crystal  space group  case  method  remark  bulk resistivity at room temperature [μΩ·cm]  observed
NaAu2  Fd-3m  -  r2SCAN  -  11.0  -
B2 PdCu  -  +2.4% biaxial strain in the (001) plane  PBEsol  -  4.8  unstrained PdCu (Pm-3m): resistivity 5.48 μΩ cm (polycrystal, 295 K, resistometry)
B2 TiOs  -  on the lattice of TiMo  r2SCAN  -  5.9  -
C15 ZrZn2  Fd-3m  -1% uniaxial strain along [001]  r2SCAN  doubtful  89.9  -